First-principles data

2H-MoS<sub>2</sub> in P6<sub>3</sub>/mmc / DFT (PBE) / computed widest gap near the Fermi level: 0.911 eV / computed gap between filled and empty levels: 0.911 eV
InAlPSb in R3m, V<sub>In</sub> (q = 0) center, cell size N<sub>atoms</sub> = 28 / DFT-LDA / computed widest gap near the Fermi level: 0.469 eV / computed gap between filled and empty levels: 0.000 eV
Cd<sub>2</sub>TeSe in P-4m2 / HSE06@PBE / computed widest gap near the Fermi level: 1.066 eV / computed gap between filled and empty levels: 1.066 eV
FeSi-type RuSi in P2<sub>1</sub>3 / DFT (r2SCAN) / computed widest gap near the Fermi level: 0.292 eV / computed gap between filled and empty levels: 0.292 eV; vs measured: band gap 0.31 eV (activated resistivity)
6H-ZnS in P6<sub>3</sub>mc, Cl<sub>S</sub> center (site 2 of 3), with 16.7% chlorine / PBE0 / computed widest gap near the Fermi level: 1.424 eV / computed gap between filled and empty levels: 0.000 eV; vs measured: undoped ZnS (6H, P63mc): band gap 3.84 eV
GeSi<sub>2</sub>N<sub>4</sub> in Pm, V<sub>N</sub> (q = 0) center (site 5 of 8), cell size N<sub>atoms</sub> = 28 / PBE0 (remark: doubtful: the run may have ended in a false, metastable or unconverged electronic or spin state) / computed widest gap near the Fermi level: 2.159 eV / computed gap between filled and empty levels: 0.000 eV / net spin moment of the cell: 0.250 μB / largest spin moment on one atom: 0.052 μB
Al<sub>5</sub>P<sub>2</sub>As<sub>3</sub> in R3m, Pb<sub>Al</sub> center (site 2 of 5), substitution level 1/20 / HSE03 / computed widest gap near the Fermi level: 0.840 eV / computed gap between filled and empty levels: 0.000 eV
Ba<sub>3</sub>HfTi<sub>2</sub>O<sub>9</sub> in Pmm2, vanadium substituting for titanium, substitution level 1/4 / hybrid DFT (HSE06) (remark: doubtful) / computed widest gap near the Fermi level: 2.644 eV
Si<sub>3</sub>GeO<sub>8</sub> in Cmmm, Al<sub>Si</sub> center (site 2 of 2), substitution level 1/6 / mBJ / computed widest gap near the Fermi level: 5.675 eV / computed gap between filled and empty levels: 0.000 eV
demicheleite-(Cl) (BiSCl) in Pnma / PBE+D3 / computed widest gap near the Fermi level: 1.723 eV / computed gap between filled and empty levels: 1.723 eV; vs measured: band gap 1.89 eV (SbSI type)
La<sub>3</sub>AgGeS<sub>7</sub> in P6<sub>3</sub>, V<sub>S</sub> (q = 0) center (site 3 of 3), cell size N<sub>atoms</sub> = 24 / DFT (PBE) / computed widest gap near the Fermi level: 1.777 eV / computed gap between filled and empty levels: 1.777 eV; vs measured: undoped La3AgGeS7 (hexagonal, P63): band gap 2.5 eV
ScGaAl<sub>2</sub>N<sub>4</sub> in P3m1, Al<sub>Ga</sub> (q = 0) center, cell size N<sub>atoms</sub> = 32 / DFT (PBE) / computed widest gap near the Fermi level: 3.154 eV / computed gap between filled and empty levels: 3.154 eV
spinel CdAl<sub>2</sub>O<sub>4</sub> / DFT (PBE) / computed widest gap near the Fermi level: 2.665 eV / computed gap between filled and empty levels: 2.665 eV
Sn<sub>2</sub>SiGeO<sub>8</sub> in Immm, V<sub>O</sub> (q = 0) center (next to 1 Ge, 1 Si and 1 Sn), cell size N<sub>atoms</sub> = 24 / DFT (PBEsol) / computed widest gap near the Fermi level: 1.605 eV / computed gap between filled and empty levels: 1.605 eV
hexagonal ZnTiO<sub>3</sub> / PBE0+D3(BJ) / computed widest gap near the Fermi level: 5.559 eV / computed gap between filled and empty levels: 5.559 eV; vs measured: band gap 3.06 eV
InGaAl4As6 in P2, S substituting for As (next to 4 Al), 1 in 12 / PBE0 / computed widest gap near the Fermi level: 1.688 eV / computed gap between filled and empty levels: 0.000 eV
defect chalcopyrite HgIn2Te4 in I-4 / DFT-LDA / computed widest gap near the Fermi level: 0.473 eV / computed gap between filled and empty levels: 0.473 eV; vs measured: band gap 0.86 eV (defect chalcopyrite (uncertain), 298 K)
Ga2InN3 in R3, As substituting for N (site 1 of 4), 1 in 12 / DFT-LDA / computed widest gap near the Fermi level: 0.620 eV / computed gap between filled and empty levels: 0.620 eV
Hf<sub>3</sub>S<sub>5</sub>Te, free-standing 2D crystal / hybrid DFT (HSE06) / computed widest gap near the Fermi level: 1.633 eV / computed gap between filled and empty levels: 1.633 eV
SrHBr in P4/nmm, Cl<sub>Br</sub> center, substitution level 1/16 / HSE06+D3(BJ) / computed widest gap near the Fermi level: 4.828 eV / computed gap between filled and empty levels: 4.828 eV
CuBiSCl2 in Cmcm, Br substituting for S, 25% Br / PBE+D3 / computed widest gap near the Fermi level: 0.542 eV / computed gap between filled and empty levels: 0.000 eV; vs measured: undoped CuBiSCl2 (Cmcm): band gap 1.44 eV (polycrystal, optical transmission)
Sc<sub>2</sub>MgO<sub>4</sub> in Fd-3m, V<sub>Mg</sub> (q = 0) center, cell size N<sub>atoms</sub> = 28 / hybrid DFT (HSE06) / computed widest gap near the Fermi level: 3.861 eV / computed gap between filled and empty levels: 1.452 eV / net spin moment of the cell: 2 μB / largest spin moment on one atom: 0.414 μB
Te-I, biaxially strained by +1.6% in the (0001) plane / r2SCAN+rVV10 / computed widest gap near the Fermi level: 0.311 eV / computed gap between filled and empty levels: 0.311 eV; vs measured: unstrained Te (P3121): band gap 0.33 eV (298 K)
Ba<sub>3</sub>TiO<sub>5</sub> in I4/mcm / PBE0 / computed widest gap near the Fermi level: 4.704 eV / computed gap between filled and empty levels: 4.704 eV
Ag2BiO3 in Pc, neutral Ag vacancy (site 1 of 4), 24-atom cell / DFT (PBEsol) / computed widest gap near the Fermi level: 0.929 eV / computed gap between filled and empty levels: 0.000 eV; vs measured: Ag2BiO3 (Pnn2): optical gap 1.25 eV (roughly, at an unstated temperature, by spectroscopic ellipsometry, on a polycrystal)
GaAlN<sub>2</sub> in Cm, V<sub>Al</sub> (q = 0) center (site 1 of 2), 32-atom supercell under -3.6% (100) biaxial strain ({0001} of the parent hexagonal lattice) / DFT (PBE) (remark: doubtful: the moment doesn't fit the electron count, so bands are partly filled on this k-mesh) / computed widest gap near the Fermi level: 1.619 eV / computed gap between filled and empty levels: 0.000 eV
TiGeO<sub>4</sub> in Pnc2, Bi<sub>Ti</sub> center, substitution level 1/4 / hybrid DFT (HSE06) / computed widest gap near the Fermi level: 1.429 eV / computed gap between filled and empty levels: 0.000 eV
zinc-blende BeSe in F-43m, Se<sub>i</sub> (q = 0) center, cell size N<sub>atoms</sub> = 54 / DFT (PBEsol) / computed widest gap near the Fermi level: 1.741 eV / computed gap between filled and empty levels: 1.741 eV; vs measured: undoped BeSe (F-43m): band gap 4.0 eV
MgZnSiO<sub>4</sub> in Imma / HSE06+D3(BJ) / computed widest gap near the Fermi level: 4.720 eV / computed gap between filled and empty levels: 4.720 eV
Hf<sub>2</sub>ZrS<sub>6</sub> in P-3m1, Se<sub>S</sub> center (site 1 of 3), substitution level 1/24 / PBE+D3(BJ) / computed widest gap near the Fermi level: 0.701 eV / computed gap between filled and empty levels: 0.701 eV
InGa<sub>3</sub>Al<sub>2</sub>N<sub>6</sub> in Cm, N<sub>Al</sub> (q = 0) center (site 1 of 2), cell size N<sub>atoms</sub> = 36 / PBEsol+D3 / computed widest gap near the Fermi level: 0.984 eV / computed gap between filled and empty levels: 0.984 eV
In3Ga2P3As2 in Cm / hybrid DFT (HSE06) / computed widest gap near the Fermi level: 0.969 eV / computed gap between filled and empty levels: 0.969 eV